Calculations on the tetragonal GeO2(100) surface (6.7 Å thick) with LDA yield a calculated Eg^dir of 2.599 eV. Experimentally, bulk GeO2 (rutile, P42/mnm) has a band gap of 4.68 eV (10 K, optical absorption). Calculations on a neutral interstitial Li atom (Li_i) in Sn2Ge7Si in Cm, #8 (30-atom supercell) with SCAN yield a calculated HOMO-LUMO gap of 0.000 eV. Calculations on the Ga4C3(11-20) surface in R-3m, #166 (5.1 Å thick) with PBEsol yield a surface energy γ of 1.58 J m⁻². Calculations on Al3GaIn2P2N4 in P1, #1 with SevenNet-0 (machine-learned potential) yield a Hill shear modulus of 38.51 GPa, an aggregate Young's modulus Y (VRH) of 102.3 GPa, an ω_max(Γ) of the simulation cell of 555.8 cm^-1, an In2GaAl3N6–In2GaAl3P6 mixing energy (P31m endmembers as reference) of 173.6 meV/atom, a Poisson's ratio (Hill) of 0.329 and an empirical-model Hv of 5.814 GPa. With HSE06@PBE, we obtain for a two-dimensional crystal of BiSbSe2Te in R3m, #160 (2 layers thick) a calculated Eg^dir of 0.961 eV. Measurements on bulk BiSbSe2Te (tetradymite solid solution, R-3m) find a band gap of 0.3 eV (77 K, scanning tunneling spectroscopy). Calculations on Zn3S2Se in Cm, #8 ((11-20) biaxial strain ε = +1.2% (a {110} plane of the underlying cubic structure)) with PBE yield a lattice parameter along the a axis of 6.869 Å, a b lattice parameter of 3.878 Å and a lattice parameter c of 9.722 Å. Calculations on the V2C(10-10) surface in P-3m1, #164 (5.0 Å thick) with PBE yield a work function of 2.83 eV. With PBE, we obtain for YAl5N6 in C2/m a mass density of 4.448 g cm⁻³, a mean NN distance of 2.047 Å, a lattice parameter along the a axis of 15.59 Å, a b lattice parameter of 3.000 Å, a lattice parameter c of 5.212 Å and a ∠(a, c) of the conventional cell of 109.5 deg. With PET-OMAD-S (machine-learned potential), we obtain for ZnBi2S4 in I-42d, #122 a B0 of 57 GPa. With HSE06@PBE, we obtain for a two-dimensional crystal of Ge2SiP3 in Cm, #8 (2 layers thick) an electron affinity of 3.84 eV. Calculations on a P-for-Se substitution (P_Se) (site 1 of 3) in Sb2As2Se3Te3 in Cm, #8 (substitution level 1/9) with MACE-MPA-0+D3(BJ) (machine-learned potential) yield a substitution energy E_sub of 1.12 eV. With PBE+D3(BJ), we obtain for a two-dimensional crystal of NbScP2Br2 in Pm, #6 (3 layers thick) a mean NN distance of 2.511 Å, a vertical distance between the top and bottom atoms of 14.72 Å and an average spacing between neighboring layers of 5.799 Å. Calculations on a thin (110)-oriented layer of InN (thickness of about 11 Å, with substitution of the outermost In by Ga) with PBE0@PBE yield an ionization potential of 6.60 eV. With SevenNet-l3i5 (machine-learned potential), we obtain for the (10-10) surface of ScAl2N3 in P-3m1 (9.1 Å film) a surface energy γ of 1.00 J m⁻². Calculations on the TlNi2S2(101) surface in I4/mmm, #139 (3.6 Å thick) with LDA (remark: doubtful: it includes the strain energy of another functional's geometry) yield a surface energy γ of 0.60 J m⁻². Calculations on a Mn-for-Ni substitution (Mn_Ni) in NiRuMo6 in Pm-3, #200 (substitution level 1/4) with PBEsol yield a lattice parameter along the a axis of 4.885 Å, an average bond length at the dopant site (12 nearest neighbors) of 2.731 Å and a relative change in volume per atom of 0.208 %.